First-principles data

Crystal & Space group & Case & Theory & Remark & Result & lab value \\
\hline
orthorhombic Au3 Cu1 Ti4 & Pmm2, orthorhombic & - & DFT-LDA & - & B_0 170 GPa & - \\
monoclinic Al6 C1 N4 O1 & P2₁, monoclinic & - & G₀W₀@r2SCAN & - & calculated E_g^G₀W₀ 5.58 eV & - \\
monoclinic Hf1 Li8 Te12 Th3 & C2, monoclinic & - & r2SCAN meta-GGA & - & rigidity modulus 15 GPa; Young's modulus of elasticity 38 GPa & - \\
alpha-CaAlF₅ & - & - & r2SCAN meta-GGA & - & volume 13.1 Å³ per atom & volume 13.09 Å³/atom (diffraction) \\
monoclinic Mg3 O4 Zn1 & C2/m, monoclinic & - & HSE06 hybrid DFT & - & net magnetization 0.00 μB/atom & - \\
monoclinic Ge1 O4 W1 & C2/m, monoclinic & start: r²SCAN & GW (G₀W₀@r2SCAN) & - & calculated band-gap energy 1.19 eV & - \\
Mg3Ge2O5(OH)4 & P31m & - & r2SCAN+rVV10 & - & crystal density 3.26 g/cm3; formation energy ΔE_cp relative to the most competing phases -3 meV atom⁻¹; energy of cohesion 4.75 eV per atom & - \\
Li2Te2O5 & Pbcn & - & HSE06 hybrid DFT & - & calculated band-gap energy 4.37 eV & - \\
tetragonal Ge1 W2 & P4/nmm, tetragonal & - & rev-vdW-DF2 & - & formation energy 0.05 eV per atom & - \\
hexagonal Fr2 O9 Si4 & P6₃/m, hexagonal & - & r2SCAN meta-GGA & - & self-trapping energy of the hole polaron 0.59 eV; separation between the STH level and the top of the valence band 1.95 eV & - \\
triclinic As1 Br1 La4 Sc4 Se10 & P1, triclinic & - & r2SCAN meta-GGA & - & volume 26.2 Å³ per atom & - \\
triclinic Ba2 H4 Pd1 & P1, triclinic & - & r2SCAN+rVV10 & - & formation energy -0.63 eV per atom & - \\
orthorhombic Fe1 O6 Si2 V1(010) surface & Pbca, orthorhombic & on: cation & r2SCAN+U & - & CO adsorption energy (ΔE_ads) at a cationic metal or metalloid center -1.14 eV; H₂O adsorption energy (ΔE_ads) at a cationic metal or metalloid center -1.30 eV; ΔΔE_ads(CO − H₂O) at a metal/metalloid ion site 0.16 eV & - \\
orthorhombic O5 V2 & P2₁2₁2₁, orthorhombic & - & r2SCAN+U & - & calculated E_g^dir 2.27 eV & O5 V2 (Pmmn): smallest direct gap 2.3 eV (powder, diffuse reflectance) \\
hexagonal Fe2 Te1 & P6₃/mcm, hexagonal & - & r2SCAN meta-GGA & - & rigidity modulus 30 GPa; Young's modulus of elasticity 75 GPa & - \\
trigonal Au12 Ba2 Ge7 & P3̄, trigonal & - & r2SCAN meta-GGA & - & formation energy -0.23 eV per atom & - \\
tetragonal Al1 N4 P1 Sr2 & I4̄, tetragonal & - & HSE06 hybrid DFT & - & calculated band-gap energy 4.63 eV & - \\
tetragonal Ag2 Cu1 S4 Ta1 & P4̄2m, tetragonal & - & r2SCAN meta-GGA & - & B_0 29 GPa & - \\
tetragonal Ga1 Se4 Th1 Tl1 & P4/nbm, tetragonal & - & r2SCAN meta-GGA & - & rigidity modulus 17 GPa; Young's modulus of elasticity 44 GPa & - \\
Li14MnN5 & Cmcm & - & r2SCAN meta-GGA & - & rigidity modulus 39 GPa; Young's modulus of elasticity 96 GPa & - \\
tetragonal Ca1 Co2 Ge2 Mg1 Na1 & P4/nmm, tetragonal & - & r2SCAN+rVV10 & the magnetic order is undecided & largest local moment 0.56 μB; J_s 0.00 T; abs(P(E_F)) 0.00 %; energy gain of the FM state over the most stable alternative spin configuration -2 meV per magnetic atom & - \\
monoclinic Ag2 As7 In8 Te3 & Cm, monoclinic & - & r2SCAN meta-GGA & - & volume 29.9 Å³ per atom & - \\
orthorhombic Cu1 Ir1 Mg1 & Imma, orthorhombic & neutral Mg vacancy & DFT (PBEsol) & - & change in net magnetic moment per vacancy 0.00 μB & - \\
monoclinic As1 Ga1 O48 Si22 & C2, monoclinic & - & r2SCAN meta-GGA & - & B_0 40 GPa & - \\
tetragonal Cs1 Ni1 O2 & I4̄2d, tetragonal & - & r2SCAN+U & - & volume 17.6 Å³ per atom & - \\
rhombohedral As1 Hf1 N1 Zn1 & R3̄m, rhombohedral & - & r2SCAN meta-GGA & - & net magnetization 0.00 μB/atom & - \\
Cs11La13N2Se3S20 & Pm & - & r2SCANh & - & formation energy -2.14 eV per atom & - \\
trigonal Bi1 Te1 & P3̄m1, trigonal & - & r2SCAN meta-GGA & - & crystal density 7.70 g/cm3; formation energy ΔE_cp relative to the most competing phases 3 meV atom⁻¹; energy of cohesion 2.50 eV per atom; electronic DOS g(E_F) 0.02 per eV per atom & density 8.23 g/cm³ (tsumoite) \\
monoclinic Al2 Mg1 N4 Pb4 Ta1 Zr7 & Pm, monoclinic & - & r2SCAN meta-GGA & - & net magnetization 0.00 μB/atom & - \\
monoclinic As1 Ba8 Bi3 Se2 & P2₁/m, monoclinic & neutral Se vacancy, Se-rich & r2SCAN meta-GGA & - & formation enthalpy 4.64 eV & - \\
orthorhombic Be1 N2 Si1 & Pmc2₁, orthorhombic & - & HSE06, of the electrons alone, at long wavelengths & - & real part of the refractive index 2.056; birefringence δ 0.052 & - \\
tetragonal B2 Ga5 Gd1 Ge6 H8 Na8 O24 & P4̄, tetragonal & - & HSE06 hybrid DFT & - & calculated E_g^dir 5.48 eV & - \\